First-principles data

## ZrCuSiAs-type LaZnAsO [P4/nmm], Sb substituting for As, 12.5% Sb
DFT-r2SCAN results
theoretical max. energy gap near E_F: 0.757 eV
theoretical energy separation between the highest filled and lowest empty states: 0.757 eV
expt.: undoped LaZnAsO (tetragonal ZrCuSiAs-type, P4/nmm): band gap 1.5 eV (quoted from earlier work)

## Pt4SrBa8 [P-1, #2], neutral Ba_i, 26-site supercell, all Δμ = 0 relative to the elemental phases
DFT-r2SCAN results
E_form: 0.87 eV

## Sc2SiSe(0 0 1) [Cmcm, #63], slab thickness = 5.6 Å
DFT-PBEsol results
surface energy γ: 1.37 J/m^2

## AgK4Cl5(1 0 0) [I4, #79], slab thickness = 19.1 Å
DFT-r2SCAN results
surface energy γ: 0.20 J/m^2

## TaTi2C3 [P-3m1], P substituting for C (next to 3 Ta and 3 Ti), 1 in 12
optPBE-vdW results
remark: doubtful: it includes the strain energy of another functional's geometry
energy of substitution: 1.66 eV

## GaCu2Y2 [Cmmm, #65]
vdW-DF results
average DOS within approximately ±0.2 eV of the Fermi level: 0.697 states/eV per atom

## GaAlAu2S4 [I222, #23]
vdW-DF2 results
hole conductivity effective mass (directional harmonic mean): 0.384 m0
Hill-averaged shear modulus G_H: 12.94 GPa
Hill-averaged Young's modulus: 32.94 GPa
maximum phonon frequency at Γ (simulation cell): 419.6 cm⁻¹
Poisson's ratio from the Hill-averaged bulk and shear moduli: 0.273

## Al3ZnPd4La2 [C222, #21]
DFT-r2SCAN results
average DOS within approximately ±0.4 eV of the Fermi level: 0.649 states/eV per atom

## Ga2Cu2ScMg [P-3m1, #164]
DFT (LDA) results
average DOS within approximately ±0.2 eV of the Fermi level: 0.447 states/eV per atom

## MnLi2Br5 [Cm, #8]
r2SCAN+rVV10 results
highest spin magnetic moment among all atomic sites: 3.853 μB

## AgNi2Co3 [P-6m2, #187]
HISS results
average DOS within approximately ±0.2 eV of the Fermi level: 0.304 states/eV per atom
spin polarisation of the electronic states near the Fermi level: -33.06 %
highest spin magnetic moment among all atomic sites: 2.085 μB

## Ga2Ca4N [I41/amd, #141]
DFT-HSE06 results
remark: doubtful: it includes the strain energy of another functional's geometry
E_form: -0.58 eV per atom